DFT results

| Crystal | Space group | Theory | Result | experiment |
|---|---|---|---|---|
| InAlSe₂(110) surface | I4/mcm | r²SCAN | specific surface energy 0.2 J m⁻² | - |
| M'-YTaO₄ | P2/c | HSE | calculated minimum direct energy gap 6.11 eV | YTaO4 (C2/c): optical gap = 5.0 eV (single crystal, absorption edge from Tauc plots of polarized transmittance) |
| Hf2Zr2C3O | R-3m | r²SCAN | volume per atom 13 A^3/atom | - |
| inverse perovskite Sr₃GeO | Pnma | HSE | calculated minimum direct energy gap 0.73 eV | - |